SnGeRhVTe₆, two-dimensional structure, under an in-plane biaxial strain of +2.4%
functional: HSE
largest spin moment on one atom: 2.019 μB

Ru2PtNi in P3m1, -1.5% biaxial strain in the (0001) plane
functional: optB88-vdW
calculated band gap: 0.0 eV

NaNiF3 in Pnma
functional: PBE+U
lattice constant a: 5.594 Å
lattice constant b: 7.767 Å
lattice constant c: 5.417 Å
measured: a = 5.53, b = 7.695, c = 5.366 Å (293 K, diffraction, on the paper's own axes)

Be₃NBi in Pmmm
functional: LAK
density of states within about 0.2 eV of the Fermi level: 0.260 states/eV per atom

Fe₂CoPt₂ in I4mm
functional: r²SCAN
magnetic moment: 1.8 μB/atom

ScSbSe₂Te in R3m
functional: PBE+D3(BJ)
formation energy: -0.8 eV/atom

CuI₂, two-dimensional structure
functional: vdW-DF-C09
remark: without LO-TO splitting
highest zone-center phonon: 206 cm-1

AuInO₂ in P6₃/mmc
functional: PBEsol+D3(BJ)
remark: doubtful: it includes the strain energy of another functional's geometry
formation energy: -1.0 eV/atom

bixbyite In2O3 in Ia-3, -2% biaxial strain in the (001) plane
functional: GGA-PBEsol
volume: 13 Å³/atom
measured: unstrained In2O3 (Ia-3): volume 12.94 Å³/atom (diffraction)

fluorite-type SnO₂
functional: vdW-DF-cx
bulk modulus: 190 GPa
measured: SnO2 (cassiterite, P42/mnm): bulk modulus 200 GPa (isothermal)

RhSb₃ in Im3̄
functional: GGA-PBE
lowest optical phonon at the zone centre (negative if imaginary): 75.01 cm⁻¹

ScAs in Fm-3m, on the lattice of ScSb
functional: GGA-PBE
remark: without LO-TO splitting
highest zone-center phonon: 125 cm-1

SnSe, two-dimensional structure
functional: HSE03
calculated smallest direct gap: 0.962 eV

Na4MgAu in I422, +1.5% biaxial strain in the (110) plane
functional: GGA-PBE
volume: 30 Å³/atom

Nb2Ta3C5 in C2/m
functional: rVV10
calculated band gap: 0.0 eV

KLaTi₂O₆ in P4/mmm, input structure: Amm2 (No. 38)
functional: GGA-PBEsol
formation energy: -3.2 eV/atom